Simulation summary

With HSE06@PBE, we obtain for InOBr (Pmmn) (+3% uniaxial strain along [010]) a calculated lowest direct bandgap of 3.090 eV.
With r2SCAN, we obtain for rock-salt barium monosulfide a ΔEf of -2.45 eV atom⁻¹. Measurements on it find a formation enthalpy of -443.5 kJ/mol, or -2.298 eV/atom (NaCl type, 298 K).
Calculations on ordered Sn0.25Ge0.125Si0.625 (#111) with PBEsol yield a compression modulus of 73 GPa.
With PBE+D3, we obtain for ordered ZnSe0.5Te0.5 (#156) a compression modulus of 50 GPa.
With r2SCAN, we obtain for Ba4Sb3 (#220) a density of 5.218 g/cc, an average nearest-neighbor distance of 3.524 Å, an a-axis lattice constant of 10.52 Å and an average distance from the Sb site to its 8 nearest neighbors of 3.644 Å.
Calculations on TiTaAl6 (Cmmm) (+3% biaxial strain in the (001) plane) with EAM (force field) yield a strain energy of 10.63 meV atom⁻¹ and an average in-plane stress (tensile positive) of 2.726 GPa.
With MACE-MPA-0 (machine-learned potential), we obtain for ordered ZnS0.6Se0.4 (#8) a ΔEf of -0.77 eV atom⁻¹.
Calculations on BiLi2NbO6 (#146) (R3 ordering, 40% unlike pairs) with PBEsol yield a relative energy vs. the R3 ordering with 70% heteroatomic pairs of 75.89 meV atom⁻¹.
With r2SCAN, we obtain for ordered Ge0.5Si0.5O2 (#5) (C2 ordering, 12% unlike pairs) (remark: doubtful: it includes the strain energy of another functional's geometry) a relative energy vs. the C2 ordering with 75% heteroatomic pairs of -13.91 meV atom⁻¹.
Calculations on Ag2PdSn (Pm) (+2% biaxial strain in the (001) plane) with SevenNet-l3i5 (machine-learned potential) yield an average volume per atom of 18.6 Å³ per atom.
Calculations on SSeV (#156) with PBE+D3(BJ) yield a DOS within ~0.4 eV of EF of 0.543 states/eV per atom, a spin polarisation in the vicinity of the Fermi level of -17.09 % and a max. atomic spin moment ms of 0.724 μ_B.
With PBE, we obtain for Al3AsSb2 (#156) an average volume per atom of 28.0 Å³ per atom.
Calculations on CoFe3Ni8 (#10) (+3% (010) biaxial strain, out-of-plane dimension fixed) with LDA yield a magnetization M of 1.23 μ_B/atom.
Calculations on ordered WS1.75Se0.25 (#6) with LDA yield a calculated lowest direct bandgap of 1.404 eV.
With HSE06@PBE, we obtain for ordered Si0.5Ge2.5N4 (#6) a calculated Eg of 4.04 eV.
Calculations on InGaAlP3 (Imm2) with LDA yield a hole effective mass (harmonic mean over directions) of 0.206 m0.
Calculations on Co7Si6Ti4 (#229) with AM05 yield a DOS within ~0.4 eV of EF of 0.465 states/eV per atom.
Calculations on purple plague (gold dialuminide) (#225) (uniaxially strained by +1% along [111], zero transverse strain) with r2SCAN (remark: without LO-TO splitting) yield a highest-frequency Γ mode without LO–TO splitting of 259 1/cm.
With PBE, we obtain for 2H delafossite silver aluminium oxide an orientationally averaged electronic relative permittivity εr,∞ of 5.836, a long-wavelength refractive index n∞ averaged over polarisation directions of 2.416 and a birefringence (ne − no) of -0.157.
With revPBE, we obtain for B2 AlPd an average volume per atom of 14.8 Å³ per atom.
Calculations on CoGe2PtSi2 (#166) with PBEsol yield an average volume per atom of 15.1 Å³ per atom.
Calculations on B2 ruthenium monosilicide (under 12 GPa) with PBE (remark: without LO-TO splitting) yield a highest-frequency Γ mode without LO–TO splitting of 261 1/cm.
With GFN1-xTB (tight binding), we obtain for Ga3PAs2 (P3m1) a compression modulus of 60 GPa.
With PBE+D3(BJ), we obtain for Hf3S4Se2 (#164) (P-3m1 ordering, 33% unlike pairs) a ΔEf of -1.57 eV atom⁻¹.
With r2SCAN+rVV10, we obtain for GaN3P2 (#63) an average volume per atom of 11.0 Å³ per atom.
Calculations on GaIn3N3Sb (#25) with MACE-MPA-0 (machine-learned potential) yield a lowest zone-center optical phonon frequency (negative if imaginary) of 53.22 1/cm.
Calculations on TaVO5 (I4mm) with PBEsol (remark: without LO-TO splitting) yield a highest-frequency Γ mode without LO–TO splitting of 1012 1/cm.
Calculations on InGaO3 (R32) with SevenNet-l3i5 (machine-learned potential) yield an average volume per atom of 11.6 Å³ per atom. In experiments on InGaO3 (P63/mmc), the volume is 11.42 Å³/atom (diffraction).
Calculations on zinc-blende copper monobromide with PBEsol yield an average volume per atom of 21.8 Å³ per atom. As measured, it has a volume of 23.09 Å³/atom (diffraction).
With PBE, we obtain for Sn2Ge2SeTe3 (Cm) (-1% uniaxial strain along [001]) an a-axis lattice constant of 14.47 Å, a unit-cell edge length b of 4.313 Å, a cell length c of 7.681 Å, a density of 5.967 g/cc, an average nearest-neighbor distance of 2.878 Å and a shortest Ge–X distance (X in the first shell) of 2.870 Å.
With LDA, we obtain for CuO2Sn (#99) an average volume per atom of 14.6 Å³ per atom.
With HSE06+D3(BJ)-ATM, we obtain for In2O6W (#136) ((001) biaxial strain, ε = +2%) a calculated Eg of 2.94 eV.